Calculated properties

[PBE+D3(BJ)] HgCuS₂ in P6̄m2, no. 187: V/N = 21.2 Å³ per atom
[PBEsol] CV₂ in P3̄m1, no. 164: V/N = 10.6 Å³ per atom; vs expt.: CV2 (Pbcn): volume 10.99 Å³/atom (diffraction)
[r2SCAN] SrPbTiSnO6 in Pmm2: V/N = 13.0 Å³ per atom
[r2SCAN] ordered Ta₀.₅Nb₀.₅Mo₂P₃ in Cm, no. 8, (100) biaxial strain, ε = -4.5%: V/N = 14.2 Å³ per atom
[PBE] zinc-blende scandium(III) nitride in F4̄3m, no. 216: V/N = 14.7 Å³ per atom; vs expt.: ScN (Fm-3m): volume 10.94 Å³/atom (diffraction)
[PBE] InP (indium monophosphide) in R3̄m, no. 166: V/N = 26.6 Å³ per atom; vs expt.: InP (F-43m): volume 25.03 Å³/atom (diffraction)
[PET-MAD-S 1.6 (machine-learned potential)] PdTe2 in P-3m1, at 2 GPa: V/N = 24.3 Å³ per atom; vs expt.: PdTe2 (P-3m1) at ambient pressure: volume 23.90 Å³/atom (113 K, diffraction)
[PBEsol] MnPt₂Ni₃ in P4/mmm, no. 123: V/N = 12.5 Å³ per atom
[PBE+D3(BJ)] ordered WS₁.₅Se₀.₅ in P3m1, no. 156, ε_[112̄0] = +1%, uniaxial: V/N = 18.1 Å³ per atom
[PBEsol] Co₆WTa in P6̄m2, no. 187, ε_[112̄0] = -1.2%, uniaxial: V/N = 11.3 Å³ per atom
[PW91] cubic molybdenum monocarbide in Fm3̄m, no. 225: V/N = 10.4 Å³ per atom
[PBE] In₂SmLu in Fm3̄m, no. 225 (remark: not the ground state): V/N = 27.5 Å³ per atom
[MACE-MPA-0 (machine-learned potential)] WHfO4 in Cmmm (remark: doubtful: it relaxed to a cell whose proportions differ from the given one's by over 8%): V/N = 12.7 Å³ per atom
[EAM (force field)] Cu₂Ni in I4/mmm, no. 139: V/N = 11.5 Å³ per atom
[PET-OMat-S (machine-learned potential)] Al3P2As in Imm2: V/N = 21.7 Å³ per atom
[optB88-vdW] NbP (niobium monophosphide) in P6̄m2, no. 187: V/N = 16.2 Å³ per atom
[RPBE] Cu₂AuSbO₄ in P2/m, no. 10: V/N = 14.5 Å³ per atom
[r2SCAN+D3(BJ)] ordered Sn₀.₅Ge₀.₅S₀.₅Se₁.₅ in P3m1, no. 156, (0001) biaxial strain, ε = -2.4%: V/N = 23.0 Å³ per atom
[LDA] NiTi₃Si₄ in Pm, no. 6, ε_[010] = +0.5%, uniaxial: V/N = 13.5 Å³ per atom
[PET-OMat-S (machine-learned potential)] TiTaSi4 in F222, +2% biaxial strain in the (010) plane: V/N = 14.9 Å³ per atom
[PBEsol] MgSiN₂ (magnesium silicon nitride) in P6̄m2, no. 187: V/N = 9.8 Å³ per atom
[MACE-MPA-0 (machine-learned potential)] Co₃Rh in Cmmm, no. 65, (010) biaxial strain, ε = +0.8%: V/N = 12.1 Å³ per atom
[LDA] Ge₂SbGaTe₅ in P3m1, no. 156: V/N = 27.0 Å³ per atom
[LDA] ordered InP₀.₂₅As₀.₇₅ in Cmm2, no. 35: V/N = 26.9 Å³ per atom